{"compound": "Sn₂CO₂", "system": "nanosheet", "method": "PBEsol", "lattice constant a [Å]": 3.453, "nearest-neighbor distance averaged over all atoms [Å]": 2.029, "thickness between the outermost atoms [Å]": 4.550, "shortest center-to-vertex distance in the Sn coordination polyhedron [Å]": 2.002, "first-shell Sn bond distance (max.) [Å]": 2.139}
{"compound": "Y2CdSe4", "space_group": "P3m1", "system": "at 1.5 GPa", "method": "PBEsol", "lattice constant a [Å]": 4.611, "unit-cell parameter c [Å]": 12.04, "ρ_calc [g/cc]": 4.542, "nearest-neighbor distance averaged over all atoms [Å]": 2.616, "shortest center-to-vertex distance in the Se coordination polyhedron [Å]": 2.473, "first-shell Se bond distance (max.) [Å]": 2.877}
{"compound": "RhSn", "space_group": "P6₃/mmc", "method": "PBE", "lattice constant a [Å]": 3.954, "unit-cell parameter c [Å]": 5.776, "ρ_calc [g/cc]": 9.409, "nearest-neighbor distance averaged over all atoms [Å]": 2.701}
{"compound": "Cu₂InAlO₄", "space_group": "C2/m", "system": "-1% (010) biaxial strain", "method": "PBEsol", "lattice constant a [Å]": 11.40, "lattice parameter b [Å]": 3.081, "unit-cell parameter c [Å]": 5.371, "ρ_calc [g/cc]": 5.920, "nearest-neighbor distance averaged over all atoms [Å]": 1.872, "shortest center-to-vertex distance in the O coordination polyhedron [Å]": 1.822}
{"compound": "HfIr3", "space_group": "Pm-3m", "method": "PBE", "lattice constant a [Å]": 3.964, "ρ_calc [g/cc]": 20.12, "nearest-neighbor distance averaged over all atoms [Å]": 2.803, "experimental value": "a = 3.933 Å"}
{"compound": "InGaO₃", "space_group": "I4/mcm", "system": "2.5 GPa", "method": "PBEsol", "lattice constant a [Å]": 5.397, "unit-cell parameter c [Å]": 7.317, "ρ_calc [g/cc]": 7.247, "nearest-neighbor distance averaged over all atoms [Å]": 1.982, "shortest center-to-vertex distance in the In coordination polyhedron [Å]": 2.227, "first-shell In bond distance (max.) [Å]": 2.227}
{"compound": "ordered Hf₀.₅Ti₀.₅O₂", "space_group": "Cm", "system": "-1% [010] uniaxial strain", "method": "PBE", "lattice constant a [Å]": 12.93, "lattice parameter b [Å]": 3.856, "unit-cell parameter c [Å]": 6.835, "ρ_calc [g/cc]": 5.933, "nearest-neighbor distance averaged over all atoms [Å]": 1.913, "shortest center-to-vertex distance in the O coordination polyhedron [Å]": 1.738, "experimental value": "unstrained Hf0.5Ti0.5O2 (Pbcn): density 7.21 g/cm³"}
{"compound": "Mg₆CdZnO₈", "space_group": "P2/m", "method": "r2SCAN", "lattice constant a [Å]": 5.240, "lattice parameter b [Å]": 3.018, "unit-cell parameter c [Å]": 10.09, "ρ_calc [g/cc]": 4.770, "nearest-neighbor distance averaged over all atoms [Å]": 2.107, "cell angle beta (conventional cell) [degrees]": 99.83}
{"compound": "Hf₂Ti₂VN₅", "space_group": "C2/m", "method": "r2SCAN", "lattice constant a [Å]": 10.20, "lattice parameter b [Å]": 3.075, "unit-cell parameter c [Å]": 7.518, "ρ_calc [g/cc]": 9.244, "nearest-neighbor distance averaged over all atoms [Å]": 2.085, "cell angle beta (conventional cell) [degrees]": 119.1}
{"compound": "BaPb₂C₂O₆F₂", "space_group": "R-3m", "method": "rev-vdW-DF2", "lattice constant a [Å]": 5.199, "unit-cell parameter c [Å]": 23.23, "ρ_calc [g/cc]": 6.502, "nearest-neighbor distance averaged over all atoms [Å]": 1.711, "shortest center-to-vertex distance in the C coordination polyhedron [Å]": 1.299, "first-shell C bond distance (max.) [Å]": 1.299, "experimental value": "a = 5.186, c = 23.488 Å (293 K, diffraction)"}
{"compound": "ordered Ge₀.₂₅Si₀.₇₅", "space_group": "C2", "method": "PBE", "lattice constant a [Å]": 9.520, "lattice parameter b [Å]": 6.744, "unit-cell parameter c [Å]": 6.740, "ρ_calc [g/cc]": 3.398, "nearest-neighbor distance averaged over all atoms [Å]": 2.369, "cell angle beta (conventional cell) [degrees]": 134.9}
{"compound": "MgCdZn₂O₄", "space_group": "R3m", "method": "PBEsol", "lattice constant a [Å]": 3.291, "unit-cell parameter c [Å]": 32.85, "ρ_calc [g/cc]": 5.359, "nearest-neighbor distance averaged over all atoms [Å]": 1.988}
{"compound": "PtSe₂ (platinum diselenide)", "system": "nanosheet", "method": "PBE", "lattice constant a [Å]": 3.743, "nearest-neighbor distance averaged over all atoms [Å]": 2.527, "thickness between the outermost atoms [Å]": 2.619}
{"compound": "YSc₂InN₄", "space_group": "Pmm2", "system": "+1.6% (001) biaxial strain", "method": "PBE", "lattice constant a [Å]": 3.349, "lattice parameter b [Å]": 4.741, "unit-cell parameter c [Å]": 6.528, "ρ_calc [g/cc]": 5.602, "nearest-neighbor distance averaged over all atoms [Å]": 2.296, "shortest center-to-vertex distance in the In coordination polyhedron [Å]": 2.366}
{"compound": "NbW₃Se₈", "space_group": "Imm2", "system": "4 GPa", "method": "PBE+D3(BJ)", "lattice constant a [Å]": 3.274, "lattice parameter b [Å]": 24.44, "unit-cell parameter c [Å]": 5.671, "ρ_calc [g/cc]": 9.340, "nearest-neighbor distance averaged over all atoms [Å]": 2.527, "shortest center-to-vertex distance in the Se coordination polyhedron [Å]": 2.521}
{"compound": "AlB₂N₃", "space_group": "Amm2", "system": "3 GPa", "method": "PBE+D3(BJ)", "lattice constant a [Å]": 6.233, "lattice parameter b [Å]": 2.686, "unit-cell parameter c [Å]": 14.40, "ρ_calc [g/cc]": 2.496, "nearest-neighbor distance averaged over all atoms [Å]": 1.541, "shortest center-to-vertex distance in the N coordination polyhedron [Å]": 1.356}